With r²SCAN, we obtain for tetragonal Ru₃ZnSi₂ in P4/mmm, #123 a volume of 13 Å³/atom.
Calculations on hexagonal V₄CuAlC₂ in P6̄m2, #187 with r²SCAN yield a volume of 12 Å³/atom.
With r2SCAN+rVV10, we obtain for monoclinic C₁₂H₁₆N₆O₆ in P2₁/c, #14 a volume of 9 Å³/atom.
Calculations on trigonal TlBaLaBr₆ in P3̄1c, #163 with r2SCAN+rVV10 yield a volume of 41 Å³/atom.
With r²SCAN, we obtain for tetragonal Rb₂CuF₆ in I4/mmm, #139 a volume of 17 Å³/atom.
With r²SCAN, we obtain for orthorhombic PrV₂O₆(IO₃) in Pbcm, #57 a volume of 14 Å³/atom. In the lab, it shows a volume of 14.07 Å³/atom (100 K, diffraction).
Calculations on monoclinic tripotassium sodium diselenate in C2/c, #15 with r²SCAN yield a volume of 16 Å³/atom. Measurements on it find a volume of 15.99 Å³/atom (diffraction).
With r²SCAN, we obtain for orthorhombic VRuB₂ in Pmc2₁, #26 a volume of 9 Å³/atom.
With r2SCAN+rVV10, we obtain for KNa2RuCl6 in R3 a volume of 25 Å³/atom.
Calculations on tetragonal KNaAgPS₄ in I4̄, #82 with r²SCAN yield a volume of 24 Å³/atom.
With r2SCAN+rVV10, we obtain for monoclinic C₈H₁₆N₂O₄ in P2₁, #4 a volume of 8 Å³/atom.
Calculations on orthorhombic LaCu₂Au₁₀ in Fmmm, #69 with r²SCAN yield a volume of 18 Å³/atom.